Simulation summary

LDA run on MoPt2Se3Te3 (P3m1) finished: calculated band gap = 0.0 eV
HLE16 run on beta-HgS (F-43m), uniaxial [110] strain of +2.4% finished: median energy of the optical transitions = 3.780 eV
r2SCAN run on Pb3SiC (Cm) finished: volume = 26 Å³/atom
evGW@r2SCAN run on Rb2CaBr4 (rubidium calcium bromide) (I4/mmm) finished: calculated band gap = 7.5 eV
r2SCAN run on LiGaSe2 (I-42d) finished: volume = 23 Å³/atom; vs experiment: LiGaSe2 (Pna21): volume 22.98 Å³/atom (diffraction)
r2SCAN run on VMo5ZrN7 (vanadium molybdenum zirconium nitride) (R3m) (remark: doubtful) finished: density = 8.214 g/cm³, mean distance to the nearest neighbour = 2.121 Å, lattice constant a = 3.155 Å, lattice constant c = 50.65 Å, mean distance from the Mo site to its 6 nearest neighbours = 2.190 Å
MACE-MPA-0 (machine-learned potential) run on Pb2Cd2SnSe5 (lead cadmium tin selenide) (P-1), P-1 chemical order, 60% hetero-pairs finished: shear modulus (Hill average) = 19.28 GPa, Young's modulus (Hill average) = 50.31 GPa, highest zone-centre vibration of the computed cell = 144.4 cm⁻¹, energy relative to the C2/m order = -3.971 meV/atom, Poisson's ratio (Hill average) = 0.305, longitudinal speed of sound in a polycrystal = 3.111 km/s
MEAM (force field) run on intermetallic FeCo2Ni (I-4m2), biaxial ε_∥ = +0.8%, (001) plane finished: volume = 11 Å³/atom
rev-vdW-DF2 run on SiSe2 (P-3m1) finished: median energy of the optical transitions = 4.547 eV
PBEsol+DMFT run on intermetallic Fe3Ni (Immm), under an applied pressure of 8 GPa finished: largest lasting moment of a d shell in the paramagnet = 1.767 μB, largest instantaneous moment of a d shell = 2.335 μB
mBEEF run on CoIrGe2 (P21), +1.6% uniaxial strain along [001] finished: density of states within about 0.2 eV of the Fermi level = 0.323 states/eV per atom
r2SCAN run on Co2Ni2GeSi (P4mm) (remark: doubtful) finished: energy of formation = -0.2 eV/atom
LDA run on CuCd2InS4 (Cm) finished: energy of formation = -0.6 eV/atom
r2SCAN run on Ti2Ir3CuSi4 (titanium iridium copper silicide) (P-4m2) finished: volume = 15 Å³/atom
HSE06 run on Fe3Pd (Pmmn) finished: energy of formation = -0.1 eV/atom
SOGGA11-X run on Ca4Bi2O (I4/mmm), +4.5% biaxial strain in the (100) plane finished: calculated smallest direct gap = 2.535 eV
r2SCAN run on Pb6Zn4Se2TeS7 (Pm) finished: hole mass (harmonic mean over directions) = 0.664 m_e
PBEsol run on Pu2O2S (P-3m1), +2.4% uniaxial strain along [0001] (remark: without LO-TO splitting) finished: top optical phonon = 393 cm-1
HSE06 run on Y2SnC (P63/mmc), -3.6% uniaxial strain along [11-20], other dimensions held finished: density of states within about 0.2 eV of the Fermi level = 0.304 states/eV per atom, energy relative to the unstrained cell = 15.83 meV/atom, uniaxial stress, positive in tension = -6.365 GPa
HSE06 run on intermetallic CoPt3 (P4/nmm), with the lattice vectors of CoMn3 finished: calculated band gap = 0.0 eV
r2SCAN run on Ga4Al3P2As5 (Imm2), under an applied pressure of 3 GPa finished: volume = 21 Å³/atom
HSE06 run on HgMn3S2Te2 (R3m) finished: largest spin moment on one atom = 4.540 μB
LDA run on NaLiPb2Cl6 (R3) (remark: doubtful: it includes the strain energy of another functional's geometry) finished: energy of formation = -1.6 eV/atom
PBEsol run on Hg5SnSe4Te2 (Pmm2) finished: energy of formation = 0.0 eV/atom
PBEsol run on Sc9Al3O2 (P-3m1), -1.2% uniaxial strain along [11-20] finished: volume = 18 Å³/atom
HSE06 run on intermetallic MnCo3Pt2Ni2 (P-4m2), under an applied pressure of 8 GPa finished: density of states within about 0.2 eV of the Fermi level = 0.368 states/eV per atom, spin polarisation near the Fermi level = -37.38 %, largest spin moment on one atom = 4.040 μB
PBEsol run on CdPb4SSe4 (I4/m) (remark: doubtful) finished: mean electron mass = 0.18 m_e
PBE0 run on C7H13ClN2O5 (P2_1/c) finished: calculated smallest direct gap = 6.930 eV
RPA@r2SCAN run on TiVO4 (I-4m2) finished: energy of formation = -2.8 eV/atom
B3PW91 run on α-NiMoO4 finished: largest spin moment on one atom = 1.700 μB; vs experiment: ordered moment 1.62 μB (for Ni, 1.5 K, neutron powder diffraction)
MACE-MPA-0 (machine-learned potential) run on Sc3S4 (I-43d) (remark: without LO-TO splitting) finished: top optical phonon = 293 cm-1
B1WC run on BaCoSe2O8 (R-3), parallel (FM) spin order finished: calculated band gap = 3.3 eV